We ran r²SCAN+rVV10 on NbSiSb [P4/nmm] and found that its formation enthalpy is -0.5 eV/atom.
We ran r²SCAN on Tb3Ni2Cd3 [Amm2] and found that its formation enthalpy is -0.4 eV/atom.
We ran r²SCAN on Na5C2H3Cl5 [P2/m] and found that its electronic dielectric permittivity ε_el (r2SCAN meta-GGA) is 2.42.
When the (100) surface of ZrW2 [Fd-3m] is calculated with GGA-PBE, the surface energy σ is 3.1 J m-2.
We ran r²SCAN on the (11-20) surface plane of SrNiF6 [R-3m] (against: water) and found that its ionisation energy I at the semilocal level is 9.56 eV and its χ (semilocal DFT) is 7.46 eV.
We ran GGA-PBE on the (0 0 1) surface plane of Ba3Pb5 [Cmcm] and found that its surface energy σ is 0.5 J m-2.
When NaPt3 [Pm-3m] is calculated with GGA-PBE, the formation enthalpy is -0.1 eV/atom.
We ran r²SCAN on dimolybdenum nitride [I41/amd] and found that its atomic volume is 12 Å³/atom. When it is measured, the volume is 11.76 Å³/atom (diffraction).
We ran r²SCAN on the (3 3 1) surface plane of cubic Laves phase LaRh2 and found that its surface energy σ is 1.6 J m-2.
When the (20-21) surface plane of molybdenum monophosphide [P-6m2] is calculated with GGA-PBE, the surface energy σ is 2.1 J m-2.
When the (11-21) surface plane of YNiIn [P-62m] is calculated with RPBE (remark: on the YNi side of (11−21), nearest to Ni and Y), the dissociative adsorption barrier of gas-phase N2 (RPBE) is 0.50 eV.
When Zn(OH)F [Pnma] is calculated with r²SCAN, the electronic dielectric permittivity ε_el (r2SCAN meta-GGA) is 2.76.
We ran r²SCAN+rVV10 on Pb5V3O12Cl [P63/m] and found that its magnetic moment per atom is 0.0 μ_B/atom.
We ran r²SCAN on CuGaO2–CuAlO2 alloy (25% CuAlO2) doped with Mg to 10^20.46 cm⁻³, grown at 440 °C, anion share 0.65, copper share 1 and a hydrogen partial pressure of 10^−2 bar, with a post-growth anneal at 440 °C (remark: hydrogen from H2 or its compound with the anion, whichever gives it the lower chemical potential) and found that its decimal logarithm of the hole number density per cubic centimetre is 18.51 and its dopant supersaturation is -0.403 eV.
We ran r²SCAN ΔSCF with a full core hole on HO–Si(NH)–O–Si–Br dimers at +1.5% strain and found that its O(1s) core-electron binding energy shift is 0.32 eV and its ΔBE(Si 2p, right atom) is 1.69 eV.
When gamma0-lithium magnesium orthosilicate is calculated with r²SCAN, the magnetic moment per atom is 0.0 μ_B/atom.